Computed values

We ran MACE-MPA-0 (machine-learned potential) on Si substituting for Ga (next to 3 As and 1 Sb) in Ga2AsSb (space group P3m1) (1 in 18) and found that its substitution energy is 1.0 eV.

When the (100) facet of NbVO4 (space group P-42_1m) (film 4.7 angstroms in thickness) is calculated with RPBE (remark: doubtful), the work function is 5.0 eV.

We ran PBE+D4 on an atomically thin sheet of GaS (gallium monosulfide) (space group P-6m2) (number of layers: 3) and found that its ionization energy is 5.8 eV. Experimentally, GaS (P63/mmc) has an ionisation energy of 6.5 eV (ultraviolet photoemission in ultrahigh vacuum).

When the (010) facet of SnRh2 (space group Pnma) (film 8.4 angstroms in thickness) is calculated with DFT-PBEsol, the work function is 4.6 eV.

We ran rev-vdW-DF2 on a sheet of FeCoSeTe (space group Pmm2) (2 layers) (remark: doubtful) and found that its cleavage energy is 0.4 J/m2.

We ran revPBE on a mercury dopant on a silver site in AgLiCl2 (space group I4_1/amd) (1-in-8 replacement) (remark: doubtful: it includes the strain energy of another functional's geometry) and found that its substitution energy is 0.8 eV.

We ran DFT-PBEsol on a neutral Al-on-P antisite in Al4AsP3 (space group P-43m) (32-atom cell) (remark: doubtful: the moment doesn't fit the electron count, so bands are partly filled on this k-mesh) and found that its net spin moment of the cell is 1.702 μB and its largest spin moment on one atom is 0.172 μB.

We ran HSE06@PBE on a film with its surfaces parallel to the (110) planes of SnBeP2 (roughly 10 angstroms thick, using the ordered phase's crystallographic axes, outermost phosphorus atoms replaced by arsenic) and found that its electron affinity is 4.4 eV.

We ran DFT-PBEsol on CuO (copper monoxide) (space group P6_3mc) and found that its density of states within about 0.4 eV of the Fermi level is 1.031 states/eV per atom.

When Zn2Cd4Te3S3 (space group C2) is calculated with DFT (LDA), the volume is 26 Å³/atom.

When a sheet of BiSbSe3 (space group R3m) (1 layer) is calculated with DFT-PBE (remark: doubtful: it includes the strain energy of another functional's geometry), the cleavage energy is -0.1 J/m2.

We ran DFT-PBEsol on the (100) facet of Cu2Y (space group Imma) (film 8.5 angstroms in thickness) and found that its work function is 3.8 eV.

When Ca2SbCl (space group P3m1) is calculated with DFT (LDA) (remark: doubtful: it includes the strain energy of another functional's geometry), the energy of formation is -1.6 eV/atom.

When the (11-20) facet of Ru2N (space group R-3m) (film 4.1 angstroms in thickness) is calculated with DFT-PBE, the work function is 5.2 eV.

When the (001) facet of epsilon-bismuth trioxide (film 8.4 angstroms in thickness) is calculated with PET-MAD-S 1.6 (machine-learned potential), the surface energy is 1.0 J/m2.

When the (100) facet of Ba2K5Sb3 (space group I4/mmm) (film 11.6 angstroms in thickness) is calculated with HSEsol, the calculated band gap is 0.7 eV.

We ran WC on the (010) facet of Zn2CdMgO4 (space group Amm2) (film 7.9 angstroms in thickness) and found that its electron affinity is 5.6 eV.

When Th (space group Fm-3m) is calculated with DFT-r2SCAN, the volume is 32 Å³/atom. Experiment gives it a volume of 32.86 Å³/atom (diffraction).

We ran PBE+D3(BJ) on an atomically thin sheet of MoSSe (space group P-3m1) (number of layers: 3) (remark: doubtful) and found that its electron affinity is 4.5 eV.

We ran DFT (LDA) on the (001) facet of NaAsF6 (sodium hexafluoroarsenate(V)) (space group Fm-3m) (film 12.1 angstroms in thickness) and found that its electron affinity is 5.1 eV.

We ran HSE06@PBE on the (100) surface of SiGe5 (space group I-4m2) (6.0 Å film, hydrogen-capped) and found that its calculated smallest direct gap is 2.139 eV.

When a neutral niobium monovacancy (next to 6 Se) in NbSSe (space group P-6m2) (cell size N_atoms = 24) is calculated with vdW-DF-cx, the density of states within about 0.4 eV of the Fermi level is 0.576 states/eV per atom.

When In3ScLa4O12 (space group P-1) is calculated with MACE-MPA-0+D3(BJ) (machine-learned potential), the bulk modulus is 153 GPa.

When an atomically thin sheet of BiSbBr6 (space group C2) (thickness 1 layer) is calculated with vdW-DF-cx, the cleavage energy is 0.2 J/m2.

We ran DFT-r2SCAN on Ni7Co2FeMn2 (space group Pm) and found that its energy of formation is -0.1 eV/atom.

When the (010) surface of W3GeSi5 (space group Fmm2) (13.7 Å film) is calculated with DFT-PBEsol, the surface energy is 2.6 J/m2.

We ran DFT-r2SCAN on a neutral Ir-on-Pd antisite (7-fold site) in IrPd2NiGe2 (space group P21/m) (24-atom cell, from the pure elements) (remark: doubtful: it includes the strain energy of another functional's geometry) and found that its defect formation energy is 1.2 eV.

We ran HSE06@PBE on the (010) facet of Ta2O5 (tantalum(V) oxide) (space group Pmmn) (film 19.7 angstroms in thickness) and found that its ionization energy is 6.9 eV.

We ran DFT-PBEsol on Zr4Si5Ge3 (space group Cm) and found that its density is 5.937 g/cm³, its mean distance to the nearest neighbour is 2.591 Å, its lattice constant a is 7.442 Å, its lattice constant b is 7.389 Å, its lattice constant c is 7.589 Å and its β of the conventional cell is 104.2 °.

When a phosphorus dopant on an oxygen site (site 2 of 5) in YLa5O9 (space group R3) (1-in-18 replacement) is calculated with MACE-MPA-0 (machine-learned potential), the substitution energy is 6.5 eV.

When a neutral N interstitial in TaNbC2 (space group P-3m1) (32-atom cell) is calculated with DFT-PBEsol, the largest shift of a host atom is 0.312 Å.

When CoNiSi2 (space group Pmm2) is calculated with DFT-PBE, the energy of formation is -0.5 eV/atom.